Calculated properties

AgYAl4 in Immm by SevenNet-l3i5 (machine-learned potential) (remark: doubtful: it relaxed to a cell whose proportions differ from the given one's by over 8%; without LO-TO splitting) => ω_max(Γ) 337 cm⁻¹
1T-tin(IV) selenide, uniaxially strained by -1% along [0001] by r2SCAN+D3(BJ) (remark: without LO-TO splitting) => ω_max(Γ) 251 cm⁻¹
NaBO2 in Cmc21, +3% uniaxial strain along [010], other dimensions held by HSE06 (remark: without LO-TO splitting) => ω_max(Γ) 1467 cm⁻¹
GaBAs2 in P-4m2 by r2SCAN (remark: without LO-TO splitting) => ω_max(Γ) 615 cm⁻¹
LiZrIrGe in F-43m by PBEsol (remark: without LO-TO splitting) => ω_max(Γ) 405 cm⁻¹
Si2CSn in Fmm2 by BEEF-vdW (remark: without LO-TO splitting) => ω_max(Γ) 666 cm⁻¹
Pd4AuSn in C2/m, +1.5% uniaxial strain along [001] by SevenNet-0 (machine-learned potential) (remark: without LO-TO splitting) => ω_max(Γ) 156 cm⁻¹
At2Cl in C2, on the lattice of At2Br by r2SCAN+D3(BJ) (remark: without LO-TO splitting) => ω_max(Γ) 248 cm⁻¹
ZrHfS3Te in P3m1, +1% biaxial strain in (0001), no Poisson relaxation by r2SCAN+rVV10 (remark: without LO-TO splitting) => ω_max(Γ) 316 cm⁻¹
IrCu2Al3 in Cmmm by PET-OMat-S (machine-learned potential) (remark: without LO-TO splitting) => ω_max(Γ) 336 cm⁻¹
χ-WCo3, +3% biaxial strain in (10-10), no Poisson relaxation by PBEsol (remark: without LO-TO splitting) => ω_max(Γ) 278 cm⁻¹
AuBi3O6 in P2/m by HSE06 (remark: without LO-TO splitting) => ω_max(Γ) 628 cm⁻¹
AlB2 in P6/mmm, +1% uniaxial strain along [0001], other dimensions held by HISS (remark: without LO-TO splitting) => ω_max(Γ) 1044 cm⁻¹ [experiment: unstrained AlB2 (hexagonal AlB2-type, P6/mmm): highest zone-centre phonon 980 cm⁻¹ (Raman scattering)]
Ti2ZnAl3 in R-3m by HSE06 (remark: doubtful: a missing or small moment may come from starting with too little spin, or none; without LO-TO splitting) => ω_max(Γ) 542 cm⁻¹
TaP in P-62m by PBEsol (remark: without LO-TO splitting) => ω_max(Γ) 418 cm⁻¹ [experiment: TaP (I41md): highest zone-centre phonon 411 cm⁻¹ (single crystal, Raman at room temperature)]
Ag2CdSnSe4 in I-42m by PBEsol (remark: without LO-TO splitting) => ω_max(Γ) 221 cm⁻¹
3R-niobium disulphide in R3m, applied [11-20]–[0001] shear of +4.5% by optB88-vdW (remark: without LO-TO splitting) => ω_max(Γ) 377 cm⁻¹ [experiment: unstrained NbS2 (3-layer polytype, R3m): highest zone-centre phonon 450 cm⁻¹ (Raman spectroscopy)]
Gd2BiO2 in I4/mmm, +1% biaxial strain in the (001) plane by CHGNet 0.3.0 (machine-learned potential) (remark: without LO-TO splitting) => ω_max(Γ) 429 cm⁻¹
PdAgO2 in Pmmm, +1% biaxial strain in the (001) plane by r2SCAN (remark: without LO-TO splitting) => ω_max(Γ) 545 cm⁻¹
Pd2Cu in I4/mmm, lattice parameters set to Au2Cu values by MACE-MPA-0 (machine-learned potential) (remark: without LO-TO splitting) => ω_max(Γ) 153 cm⁻¹
CuAl3As2Se2 in P-4m2 by PBEsol (remark: without LO-TO splitting) => ω_max(Γ) 394 cm⁻¹
CaPdBi2O6 in R3 by r2SCAN (remark: without LO-TO splitting) => ω_max(Γ) 640 cm⁻¹
CoPd5 in Cmmm by PET-OMat-S (machine-learned potential) (remark: without LO-TO splitting) => ω_max(Γ) 211 cm⁻¹
ScTiB4 in Immm by PBEsol (remark: without LO-TO splitting) => ω_max(Γ) 866 cm⁻¹
Ga2BP3 in Cmc2_1 by r2SCAN (remark: without LO-TO splitting) => ω_max(Γ) 697 cm⁻¹
Mg2LaZn2 in I4/mmm by SevenNet-l3i5 (machine-learned potential) (remark: without LO-TO splitting) => ω_max(Γ) 236 cm⁻¹
NiAs-type PtSn in P6_3/mmc by rVV10 (remark: without LO-TO splitting) => ω_max(Γ) 170 cm⁻¹
Ta3MoN4 in P-6m2 by HSE06 (remark: without LO-TO splitting) => ω_max(Γ) 640 cm⁻¹
rutile-type zirconium oxide in P4_2/mnm, 8 GPa by PET-OMat-S (machine-learned potential) (remark: without LO-TO splitting) => ω_max(Γ) 791 cm⁻¹ [experiment: ZrO2 (monoclinic, P21/c) at ambient pressure: highest zone-centre phonon 757 cm⁻¹ (highest Raman-active mode, Raman spectroscopy)]
Ta2WMo2 in I4mm by PBEsol (remark: without LO-TO splitting) => ω_max(Γ) 248 cm⁻¹
PtTe2 (platinum ditelluride) in P-3m1, uniaxially strained by +1% along [11-20] by PBEsol (remark: without LO-TO splitting) => ω_max(Γ) 170 cm⁻¹
Pb4GeSe3Te2 in R3m, lattice parameters set to Pb4SnSe3Te2 values by PBEsol (remark: without LO-TO splitting) => ω_max(Γ) 144 cm⁻¹